Calculated properties

GeO8Sc4(100) slab in C2/m, slab thickness = 10.1 Å | DFT-HSE06 | calculated minimum direct band gap 5.770 eV
MoTa5(010) slab in Cmmm, slab thickness = 6.9 Å | DFT-r2SCAN | surface energy σ 2.7 J/m²
AgHf2NZr in P2/m | DFT-HSE06 | DOS near E_F (about ±0.4 eV) 0.368 states/eV per atom
FeSb4 in C2, Ru substituting for Fe, 1 in 6 | B3LYP+SOC (remark: doubtful: the step to a band edge, which was taken from another method's bands, may not hold here) | calculated largest energy gap near the Fermi level 1.173 eV | calculated highest occupied to lowest unoccupied eigenvalue gap 1.173 eV
Hg2SSe2Zn in Cmc2_1 | DFT-PBEsol | formation energy -0.4 eV/atom
BaAu2GaAl in P4/nmm, (100) surface, 6.9 Å film | HISS | electron work function 3.3 eV
BaPtZn in P6_3/mmc, neutral vacant Pt site (Va_Pt), 36-atom host supercell | DFT-PBEsol | DOS near E_F (about ±0.4 eV) 0.461 states/eV per atom
Ca3NiPd(010) slab in P2_1/m, slab thickness = 8.3 Å | DFT-r2SCAN | DOS near E_F (about ±0.2 eV) 0.725 states/eV per atom
Hg2Se4TeZn3 in R3m | MACE-MPA-0+D3(BJ) (machine-learned potential) (remark: without LO-TO splitting) | top zone-centre optical mode 219 cm-1
NbC in P63/mmc | r2SCAN+SOC | DOS near E_F (about ±0.4 eV) 0.371 states/eV per atom
AgPd2Zn6(10-10) slab in P-62m, slab thickness = 19.2 Å | DFT-PBEsol | DOS near E_F (about ±0.2 eV) 0.316 states/eV per atom
Sc4CNO2 in I4/mmm, (100) surface, 4.5 Å film | MS1 | electron work function 2.1 eV
Cu2SnS3 (dicopper tin trisulfide) in Cc | DFT-PBEsol | lattice parameter a 6.605 Å | lattice constant b 11.44 Å | unit cell dimension c 6.631 Å | density 4.817 g/cm³ | mean nearest-neighbour (NN) spacing 2.299 Å | β angle of the conventional unit cell 109.7 deg [measured: a = 6.65, b = 11.53, c = 6.66 Å (powder, on the paper's own axes), density 4.708 g/cm³ (monoclinic, X-ray density)]
Ni3RuSi5V3 in R3m, Nb incorporated on the vanadium sublattice (Nb_V) (site 2 of 3), sublattice concentration 1/9 | r2SCAN+rVV10 | DOS near E_F (about ±0.4 eV) 0.454 states/eV per atom | DOS spin polarization near E_F 3.48 % | net μ_spin per cell 6.035 μ_B | highest spin moment of any atom 0.990 μ_B
HfMn3Ta2, (110) surface slab, thickness ≈ 9 Å, Co substituted for the outermost Mn | DFT-HSE06 | electron work function 4.5 eV
B6NbV2 in R-3m | SevenNet-l3i5 (machine-learned potential) | polycrystalline transverse sound velocity 5.144 km/s | Debye temperature from elastic wave velocities 837.4 K
Ag2Al2Ba in P4/nmm, neutral vacant Ag site (Va_Ag) (4-fold site), 30-atom cell, chemical potentials of the pure elements | vdW-DF-C09 (remark: doubtful: it includes the strain energy of another functional's geometry) | formation energy E_f 0.7 eV
CoPd2(001) slab in Immm, slab thickness = 12.1 Å | PBEsol+SOC | surface energy σ 2.1 J/m²
Cd7ZnS2Se6 in Pm | DFT-HSE06 | calculated largest energy gap near the Fermi level 1.639 eV | calculated highest occupied to lowest unoccupied eigenvalue gap 1.639 eV
AgPt2Zn2 in P4/mbm | DFT-r2SCAN | DOS near E_F (about ±0.2 eV) 0.241 states/eV per atom
LaSeSrTe(11-20) slab in R3m, slab thickness = 4.4 Å | DFT-r2SCAN | surface energy σ 0.7 J/m²
Ga2P4Sr3 in C2/c, Ge incorporated on the Ga sublattice (Ge_Ga), sublattice concentration 1/8 | DFT-HSE06 | calculated largest energy gap near the Fermi level 1.182 eV | calculated highest occupied to lowest unoccupied eigenvalue gap 0.000 eV
LiPdScSn in F-43m | DFT-PBEsol | formation energy -0.8 eV/atom
Al4W in P1, Fe incorporated on the Al sublattice (Fe_Al) (site 5 of 7), sublattice concentration 1/24 | AM05 | DOS near E_F (about ±0.4 eV) 0.394 states/eV per atom | DOS spin polarization near E_F -5.39 % | net μ_spin per cell 2.853 μ_B | highest spin moment of any atom 2.311 μ_B